rev-vdW-DF2 gives gamma-ZnCl2 an E_form of -1.28 eV atom⁻¹. Experimentally, ZnCl2 (Pna21) has a formation enthalpy of -415.1 kJ/mol, or -1.434 eV per atom (at 298 K).

r2SCAN gives antifluorite Li2O a shear elastic modulus of 76 GPa and a Young's modulus (Y) of 177 GPa. In experiments on it, the Young's modulus is 140 GPa (ceramic).